First-principles data

* cubic Mo3Ni (#221): DFT (PBE) density of states within about 0.2 eV of the Fermi level 0.814 states/eV per atom, mean Fermi velocity 5.212 10⁵ m/s, shear modulus (Hill average) 74.44 GPa, Young's modulus (Hill average) 202.5 GPa, elastic constant C11 282.1 GPa, elastic constant C12 220.5 GPa
* tetragonal PbWS4 (#88): DFT (PBEsol) (remark: without LO-TO splitting) top optical phonon 468 cm⁻¹
* 2H-NbS2, P = 6 GPa: DFT (PBE) theoretical band gap 0.0 eV [experiment: NbS2 (2H, P63/mmc) at ambient pressure: band gap = 0 eV (a metal, no gap)]
* tetragonal ScNO4 (#141): DFT (PBEsol) hole mass (harmonic mean over directions) 2.396 m_e, shear modulus (Hill average) 62.93 GPa, Young's modulus (Hill average) 163.0 GPa, elastic constant C11 191.1 GPa, elastic constant C12 36.79 GPa
* rhombohedral InGa3AlAs5 (#160): PET-OMat-S (machine-learned potential) volume 25 Å³ per atom
* Y2AlN3 (Immm): r2SCAN meta-GGA density 5.362 g/cm³, mean distance to the nearest neighbour 2.231 Å, lattice constant a 3.249 Å, lattice constant b 4.815 Å, lattice constant c 9.771 Å, mean distance from the Y site to its 6 nearest neighbours 2.385 Å
* CaSn3O4, sheet: PBEsol+D3(BJ) (remark: doubtful) ionization potential 5.0 eV
* monoclinic Ta2TiNbV2C4 (#6): MACE-MPA-0 (machine-learned potential) energy of formation -0.6 eV per atom
* Sb4Se3Te3, two-dimensional (2D) nanosheet: revTPSS mean electron mass 0.11 electron masses
* rhombohedral InGaAl2O6 (#146), uniaxial [0001] strain of +1.6%: DFT (PBE) lattice constant a 5.038 Å, lattice constant c 13.96 Å, density 5.431 g/cm³, mean distance to the nearest neighbour 1.932 Å, shortest distance from Ga to its first shell of neighbours 1.953 Å, longest distance from Ga to its first shell of neighbours 2.199 Å
* orthorhombic CdMg3S2Te2 (#35): r2SCAN meta-GGA hole mass (harmonic mean over directions) 0.503 m_e
* LiMoSO (R3m): MACE-MPA-0 (machine-learned potential) (remark: without LO-TO splitting) top optical phonon 376 cm⁻¹
* trigonal Al4TeSe2S (#156): MACE-MPA-0+D3(BJ) (machine-learned potential) bulk modulus 25 GPa
* rhombohedral Mn2TeSe (#166), sheared by +4.5% between the [11-20] and [0001] axes: DFT-LDA net moment 0.0 μB per atom
* monoclinic Ge3SiO8 (#12): LAK volume 9 Å³ per atom
* orthorhombic Ge3Si3N8 (#44), (001)-plane biaxial strain: +3%: DFT-LDA lowest optical phonon at the zone centre (negative if imaginary) 165.2 cm⁻¹, mean electronic relative permittivity 6.128, long-wavelength refractive index (mean over directions) 2.475
* Mo2ReS3Se3, two-dimensional (2D) nanosheet, under an in-plane biaxial strain of +1.5%: PET-MAD-S 1.6 (machine-learned potential) energy relative to the unstrained cell 6.045 meV/atom, mean in-plane stress, positive in tension 2.031 N/m
* Na4ReN2S (P4/mmm): MACE-MPA-0 (machine-learned potential) elastic constant C11 207.5 GPa, elastic constant C12 47.93 GPa, elastic constant C13 16.97 GPa, elastic constant C33 60.88 GPa, elastic constant C44 -59.87 GPa
* cubic MnZn (#221): BLYP volume 14 Å³ per atom [experiment: volume = 14.47 Å³/atom (diffraction)]
* orthorhombic Al3B5N8 (#25), P = 1 GPa: rev-vdW-DF2 mean electron mass 0.77 electron masses
* trigonal NbWAl10 (#149), (0001)-plane biaxial strain: +0.75%: DFT (PBEsol) energy relative to the unstrained cell 1.433 meV/atom, mean in-plane stress, positive in tension 1.855 GPa
* LaNbO4 (I41/a): DFT (PBE) density 5.686 g/cm³, mean distance to the nearest neighbour 1.982 Å, lattice constant a 5.429 Å, lattice constant c 11.72 Å, mean distance from the La site to its 8 nearest neighbours 2.522 Å [experiment: LaNbO4 (monoclinic, C2/c): density = 5.906 g/cm³ (powder, X-ray density, XRD unit cell)]
* hexagonal TaInS2 (#187): DFT (PBE) bulk modulus 54 GPa
* BiSbI6, two-dimensional (2D) nanosheet: DFT-LDA lowest optical phonon at the zone centre (negative if imaginary) 29.44 cm⁻¹